Q: What does PET-OMat-S (machine-learned potential) give for ScSi2 [P6/mmm]?
A: The volume is 17.1 Å³/atom.
As measured, it has a volume of 15.02 Å³/atom (diffraction).

Q: What does r2SCAN+rVV10 give for UNi4Al [F-43m] (+2% biaxial strain parallel to (001))?
A: The volume is 13.3 Å³/atom.

Task: estimate the GFN1-xTB (tight binding) result for ordered In0.8Ga0.2P0.8Sb0.2 [Imm2].
Answer: volume 26.8 Å³/atom

Q: What does PET-OMat-S (machine-learned potential) give for Zr3Pd5 [P4/mmm] (uniaxial [110] strain of +1.5%)?
A: The volume is 18.0 Å³/atom.

Q: What does r2SCAN+D3(BJ) give for ordered InTe0.5Se0.5 [P3m1] (P3m1 site ordering, fraction of unlike pairs = 17%)?
A: The volume is 32.7 Å³/atom.

Task: estimate the PET-OMat-S (machine-learned potential) result for RuCo5 [P-62m].
Answer: volume 11.2 Å³/atom

Task: estimate the r2SCAN+D3(BJ) result for Si2H6O2S [Cmcm] (remark: doubtful: two programs disagree under rVV10).
Answer: volume 13.4 Å³/atom

Task: estimate the r2SCAN result for RuCuAl3 [I4mm].
Answer: volume 13.5 Å³/atom

Q: What does r2SCAN give for YPd2Zn [Pmma]?
A: The volume is 18.8 Å³/atom.

Q: What does LDA give for CsSnF3 [R3c]?
A: The volume is 20.3 Å³/atom.
Measurements on CsSnF3 (P21/c) find a volume of 22.72 Å³/atom (296 K, diffraction).

Task: estimate the PET-OMAD-S (machine-learned potential) result for BAl2N2As [P3m1].
Answer: volume 11.7 Å³/atom

Q: What does rev-vdW-DF2 give for ordered In0.25Ga0.75Te0.5Se0.5 [Cm]?
A: The volume is 29.2 Å³/atom.

Task: estimate the PET-OMat-S (machine-learned potential) result for AuCoO2 [P63/mmc] (uniaxial [0001] strain of -0.75%).
Answer: volume 11.2 Å³/atom

Q: What does r2SCAN give for Zn4InAlO7 [P63/mmc]?
A: The volume is 11.5 Å³/atom.

Task: estimate the PBEsol result for Cs2K4I5Br [Amm2].
Answer: volume 46.9 Å³/atom

Q: What does r2SCAN give for Mg4IrPdIn2 [P-6m2]?
A: The volume is 19.5 Å³/atom.